Calculated properties

At the MACE-MPA-0 (machine-learned potential) level, PbN3Cl [P2_1/m] shows a mean atomic volume of 19.2 A^3/atom.
At the LDA level, AgAsSe$_2$ [R3m, rhombohedral] shows a mean atomic volume of 20.3 A^3/atom. When AgAsSe2 (R-3m) is measured, the volume is 22.54 Å³/atom (diffraction).
According to HSE06, NiCN$_2$ [R$\bar{3}$m, rhombohedral] has a mean atomic volume of 10.1 A^3/atom. In experiments on NiCN2 (P63/mmc), the volume is 9.98 Å³/atom (293 K, diffraction).
According to PBEsol, HgZn2S3 [P63mc] has a mean atomic volume of 21.1 A^3/atom.
At the LAK level, Mg$_4$RhAg [P4/mmm, tetragonal] (pressurized to 1.5 GPa) shows a mean atomic volume of 18.0 A^3/atom.
According to PET-OMat-S (machine-learned potential), B$_2$PAs [Pmc2$_1$, orthorhombic] ((001) plane strained biaxially by +2.4%) has a mean atomic volume of 13.4 A^3/atom.
At the PBEsol level, In$_2$Ga$_2$PAs$_3$ [R3m, rhombohedral] shows a mean atomic volume of 24.7 A^3/atom.
According to PBEsol, TiVC [Cmmm, orthorhombic] has a mean atomic volume of 11.8 A^3/atom.
According to LDA, Mg$_4$CuAg [P4/mmm, tetragonal] has a mean atomic volume of 17.5 A^3/atom.
At the r2SCANh+SOC level, In$_4$P$_2$AsSb [P3m1, trigonal] shows a mean atomic volume of 28.4 A^3/atom.
According to r²SCAN, HfTiO$_4$ [I4$_1$/amd, tetragonal] has a mean atomic volume of 12.1 A^3/atom.
At the SevenNet-l3i5 (machine-learned potential) level, In$_2$O$_3$ [P6$_3$/mmc, hexagonal] (pressurized to 6 GPa) shows a mean atomic volume of 13.5 A^3/atom. Experiment gives In2O3 (R-3c) at ambient pressure a volume of 12.61 Å³/atom (diffraction).